GGA-PBEsol run on rock-salt NbC, +1.6% isotropic strain within the (111) plane finished: lattice constant a = 4.480 Å, density = 7.752 g/cm³, mean distance to the nearest neighbour = 2.240 Å, shortest distance from Nb to its first shell of neighbours = 2.240 Å, longest distance from Nb to its first shell of neighbours = 2.240 Å, strain normal to the (111) plane = -1.163 %; vs measured: unstrained NbC (cubic, Fm-3m): a = 4.462 Å (X-ray diffraction); unstrained NbC (face-centred cubic, Fm-3m): density 7.82 g/cm³
LDA run on InTe [Fm-3m], at 6 GPa finished: volume = 25.7 Å³/atom; vs measured: InTe (Fm-3m) at ambient pressure: volume 29.22 Å³/atom (diffraction)